## SbTe2, free-standing 2D crystal
PBE results
lowest optical phonon at the zone centre (negative if imaginary): 88.38 cm⁻¹

## monoclinic ScInSi2O7 [C2]
PBE0 results
calculated smallest direct gap: 6.267 eV

## tetragonal K2MnP2O7 [P-421m]
PBE+U results
formation energy: -2.66 eV/atom

## wurtzite SiGe [P63mc]
LDA results
volume: 20.6 Å³/atom

## AuCuCd2Pb2 [F222], +1.5% uniaxial strain along [001]
PBE results
lattice constant a: 5.351 Å
lattice constant b: 10.06 Å
lattice constant c: 10.37 Å
density: 10.70 g/cm³
mean distance to the nearest neighbour: 2.906 Å
shortest distance from Pb to its first shell of neighbours: 3.066 Å

## CuC2N2S2, sheet
r2SCAN+SOC results
density of states within about 0.2 eV of the Fermi level: 0.207 states/eV per atom

## monoclinic HfTaNb2N4 [P2/m], 10 GPa
LDA results
longest distance from N to its first shell of neighbours: 2.195 Å
change in volume: -2.703 %

## hcp Ag [P63/mmc], relaxed from hcp
PBEsol results
volume: 16.7 Å³/atom
experiment: volume 17.81 Å³/atom (diffraction)

## tetragonal Fe2PtPd5 [P4/mmm]
PBEsol results
spin polarisation near the Fermi level: -48.17 %
largest spin moment on one atom: 3.246 μB

## VFeSi [Pnma]
PBE results
volume: 12.2 Å³/atom

## ThGd [Pm-3m]
SevenNet-0 (machine-learned potential) results
remark: not the ground state
formation energy: 0.12 eV/atom

## trigonal Se [P3221], under uniaxial strain of -2% in the [0001] direction
HSE06@PBE results
calculated smallest direct gap: 1.332 eV
experiment: unstrained Se (P3221): smallest direct gap 1.95 eV (at an unstated temperature)